Compound	Space group	Case	Functional	Remark	Highest Γ-point phonon frequency [cm⁻¹]	experiment
ordered Ge0.25Si0.75	R3m, No. 160	+2% (0001) biaxial strain	DFT-LDA	without LO-TO splitting	485	Ge0.25Si0.75 (diamond-type random alloy, Fd-3m): highest zone-centre phonon = 502 cm⁻¹ (film, 300 K, Raman scattering)